We ran r2SCAN+rVV10 on A-type dicerium trioxide and found that its atomization energy per atom is 7.11 eV atom⁻¹.
When Y (P63/mmc) is measured, the C33 is 76.9 GPa (hexagonal, single crystal, 298 K, adiabatic), the C44 is 24.3 GPa (hcp, 300 K) and the C66 is 24.7 GPa. We ran DFT-PBE on hcp yttrium and found that its elastic stiffness coefficient c33 is 80.9 GPa, its elastic stiffness coefficient c44 is 25.3 GPa and its elastic stiffness coefficient c66 is 26.1 GPa.
When Cs2HgSe2 in Pbam is calculated with r2SCAN+D4, the formation enthalpy is -1.03 eV atom⁻¹.
We ran B3LYP on B2 CoAl in Pm-3m and found that its mean atomic volume is 11.8 Å³ per atom.
When FeSO4·H2O (C2/c) is measured, the volume is 10.10 Å³/atom (113 K, diffraction). When szomolnokite (FeSO4·H2O) is calculated with revPBE+D3 (remark: D3 may have made this false), the mean atomic volume is 10.2 Å³ per atom.
Measurements on Mg4Ta2O9 (P-3c1) find a volume of 10.82 Å³/atom (diffraction). When corundum-type Mg4Ta2O9 is calculated with vdW-DF-cx, the mean atomic volume is 10.9 Å³ per atom.
In experiments on CsYHgSe3 (Cmcm), a = 4.223, b = 15.839, c = 10.997 Å (153 K, diffraction, on the paper's own axes). We ran revPBE+D3 on CsYHgSe3 in Cmcm and found that its length of lattice vector a is 4.199 Å, its b-axis lattice constant is 15.973 Å and its length of lattice vector c is 10.966 Å.
Experiment gives Y2S3 (P21/m) a band gap of 2.58 eV (monoclinic). We ran HSE06 with spin-orbit coupling on delta-diyttrium trisulfide in P2_1/m (on the r2SCAN structure) and found that its calculated minimum direct band gap is 2.38 eV.
Experiment gives NiSO4 (Cmcm) a formation enthalpy of -873 kJ/mol (powder, 298.15 K, calorimetry). We ran PBE+D3 on NiSO4 (nickelous sulfate) in Cmcm (remark: D3 may have made this false) and found that its formation enthalpy is -1.14 eV atom⁻¹.
When ScAu (Pm-3m) is measured, a = 3.37 Å (diffraction). When CsCl-type ScAu is calculated with vdW-DF2, the length of lattice vector a is 3.485 Å.
When Cr3Ir in Pm-3n is calculated with r2SCAN0, the spin contribution to the Cr magnetic moment is 3.30 μB.
Measurements on HgTe (F-43m) find a volume of 33.50 Å³/atom (diffraction). When zincblende mercury(II) telluride is calculated with PBEsol, at 300 K with vibrations, on the crystal relaxed again in that, the mean atomic volume is 34.6 Å³ per atom.
In the lab, BaS (Fm-3m) shows a refractive index of 2.155 (at 589 nm). When rocksalt barium monosulfide in Fm-3m is calculated with RPBE (remark: of the electrons alone, at long wavelengths), the n is 2.13 and the optical anisotropy Δn is 0.000.
In experiments on Th7Rh3 (P63mc), the volume is 27.40 Å³/atom (diffraction). We ran HSEsol on Th7Rh3 in P6_3mc and found that its mean atomic volume is 26.4 Å³ per atom.
When double perovskite lanthanum magnesium titanate (on the r2SCAN structure) is calculated with r2SCAN with spin-orbit coupling, the calculated minimum direct band gap is 3.67 eV.
When CdI2-type cobaltous bromide is calculated with BEEF-vdW, the elastic stiffness coefficient c33 is 16.1 GPa, the elastic stiffness coefficient c44 is 3.1 GPa and the elastic stiffness coefficient c66 is 15.9 GPa.
Measurements on Dy3Ga5O12 (Ia-3d) find a volume of 11.65 Å³/atom (300 K, diffraction). We ran revPBE+D3 on Dy3Ga5O12 (DyGG) in Ia-3d and found that its mean atomic volume is 11.7 Å³ per atom.
Measurements on MoN (P63mc) find a bulk modulus of 360 GPa (polycrystal, ultrasonic velocities). When delta-MoN in P63mc is calculated with optB86b-vdW, the bulk modulus B0 is 351 GPa.
In the lab, Fe3Pt (Pm-3m) shows a saturation moment per atom of 2.15 μB. When L12 Fe3Pt in Pm-3m is calculated with HSEsol, the net magnetic moment μ is 2.45 Bohr magnetons per atom.
We ran PBE+D3 on InTe in Fm-3m (remark: the same as without the splitting, since it is a metal in PBE+D3) and found that its highest zone-centre mode frequency (LO/TO splitting included) is 91.2 cm-1.
We ran CAM-B3LYP on Ba3Er2P4S16 in Pbcn (on the r2SCAN structure) (remark: 4f levels left out) and found that its calculated minimum direct band gap is 6.36 eV.
In experiments on SrTiO3 (Pm-3m), the C44 is 120.8 GPa (cubic perovskite, single crystal, 295 K, resonant ultrasound spectroscopy). We ran revPBE+D3 on cubic strontium titanium trioxide and found that its elastic stiffness coefficient c33 is 331 GPa, its elastic stiffness coefficient c44 is 113 GPa and its elastic stiffness coefficient c66 is 113 GPa.
In the lab, PbSiO3 (P2/c) shows a = 11.195, b = 7.037 Å (single crystal, single-crystal X-ray diffraction, on the paper's own axes). We ran AM05 on PbSiO3 in P2/c and found that its length of lattice vector a is 11.319 Å, its b-axis lattice constant is 7.111 Å, its length of lattice vector c is 13.120 Å and its lattice parameter β is 119.57 °.
Measurements on ZrI3 (P63/mcm) find a volume of 37.78 Å³/atom (diffraction). We ran DFT-PBE on ZrI3 (zirconium(III) iodide) in Pmmn and found that its mean atomic volume is 48.5 Å³ per atom.